DFT results

Q: What does r2SCAN+rVV10 give for orthorhombic La3MoS6 (space group Pnnm)?
A: The ρ is 5.14 g cm⁻³, the decomposition energy ΔEd (compound minus competing phases) is 65 meV per atom and the cohesive energy is 5.78 eV per atom.

Task: estimate the r2SCAN meta-GGA result for Fe2MnSn (space group Cmcm).
Answer: largest atom-resolved magnetic moment 3.46 Bohr magnetons, magnetisation μ0M 1.72 T, modulus of the electron spin polarization P(EF) 49 % and energy of the lowest non-ferromagnetic order relative to the ferromagnetic state 14 meV per magnetic atom
In experiments on Fe2MnSn (P63/mmc), the saturation moment per atom is 1.468 μB (polycrystal, 10 K).

Q: What does r2SCAN+rVV10 give for orthorhombic NiZnP (space group Pnma)?
A: The volume per atom is 12.8 A^3/atom.

Task: estimate the r2SCAN meta-GGA result for tetragonal BaZnO (space group P4/mmm).
Answer: net magnetization 0.00 μB/atom

Q: What does r2SCAN meta-GGA give for orthorhombic Li2Pt5Al (space group Pbam)?
A: The G-modulus is 75 GPa and the Young's modulus is 197 GPa.

Task: estimate the r2SCAN+rVV10 result for rhombohedral ScTi3Sb4 (space group R-3m).
Answer: volume per atom 22.6 A^3/atom

Q: What does r2SCAN meta-GGA give for tetragonal PtTcO4(100) (space group I4_1md)?
A: The surface formation energy is 1.15 J m-2.

Q: What does r2SCAN meta-GGA give for orthorhombic BaTi5GaN2 (space group Pbcm)?
A: The ρ is 4.55 g cm⁻³, the decomposition energy ΔEd (compound minus competing phases) is 85 meV per atom, the cohesive energy is 5.26 eV per atom and the N(EF) is 0.62 per eV per atom.

Task: estimate the r2SCAN+U, by a search for non-collinear orders result for monoclinic Fe2WO6 (space group Cc).
Answer: net moment μ_net with unconstrained spin directions 0.00 μB per formula unit

Task: estimate the r2SCAN meta-GGA result for orthorhombic Ti2VCoZnSi (space group Cmcm).
Answer: volume per atom 13.9 A^3/atom

Q: What does r2SCAN meta-GGA give for monoclinic Ba2La2NiAs4 (space group P2_1/c)?
A: The volume per atom is 30.1 A^3/atom.

Q: What does r2SCAN meta-GGA give for LiB5O2N4 (space group P-4m2)?
A: The ΔHf is -1.68 eV per atom.

Task: estimate the r2SCAN+rVV10 result for hexagonal MgCN2 (space group P6_3/mmc).
Answer: volume per atom 10.8 A^3/atom

Task: estimate the r2SCAN meta-GGA result for monoclinic ZrMo2O6 (space group P2_1/c).
Answer: volume per atom 11.3 A^3/atom

Q: What does r2SCAN+rVV10 give for orthorhombic Fr5Sr3PtBi3(010) (space group Pmn2_1)?
A: The surface formation energy is 0.25 J m-2.

Task: estimate the r2SCAN meta-GGA result for monoclinic ThZr5Ni2 (space group P2_1/m).
Answer: net magnetization 0.00 μB/atom

Task: estimate the r2SCAN meta-GGA result for trigonal In4WO5 (space group P-3m1).
Answer: ρ 8.21 g cm⁻³, decomposition energy ΔEd (compound minus competing phases) 278 meV per atom, cohesive energy 4.46 eV per atom and N(EF) 0.24 per eV per atom

Q: What does G₀W₀@HSE06 with spin-orbit coupling give for orthorhombic ordered Sn0.5Ge0.5 (space group Pmma) (start: HSE06)?
A: The energy margin of the class assignment at the G0W0 level is 0.28 eV, the signed inversion gap at the G0W0 level (negative when bands are inverted) is -0.80 eV and the lasting inversion energy from one-shot GW is -0.28 eV.

Q: What does HSE06 hybrid DFT give for rhombohedral CaCd7Al4As4S8 (space group R3m)?
A: The bulk modulus K at the HSE06 level is 62 GPa, the G_HSE06 is 22 GPa and the elastic modulus E at the HSE06 level is 58 GPa.

Task: estimate the r2SCAN+rVV10 result for Na4MgWO6 (space group C2/c).
Answer: calculated bandgap 3.99 eV

Task: estimate the r2SCAN meta-GGA result for hexagonal ZnInGeN3 (space group P6_1).
Answer: calculated bandgap 1.14 eV

Q: What does PET-OMat, harmonic, on a structure that the potential relaxed and DFT didn't give for cubic Ti4CoIr (space group F-43m)?
A: The frequency of the softest zone-centre optic mode with a machine-learning interatomic potential (negative when imaginary) is 82 1/cm, the MLIP highest zone-center phonon frequency without the non-analytical correction is 281 1/cm, the MLIP-predicted frequency of the softest cell-doubling mode (negative for an unstable mode) is 54 1/cm, the frequency of the most unstable phonon mode with a machine-learned interatomic potential (negative, or 0 if all modes are stable) is 0 1/cm, the MLIP maximum phonon frequency is 291 1/cm and the average phonon frequency from a machine-learning interatomic potential is 177 1/cm.

Task: estimate the r2SCAN meta-GGA result for monoclinic Sr4Y4Mn2Fe3Zr3O24 (space group P2_1/c).
Answer: ΔHf -3.08 eV per atom

Task: estimate the r2SCAN+rVV10 result for trigonal CsTl2Fe3O6 (space group P321).
Answer: ΔHf -1.51 eV per atom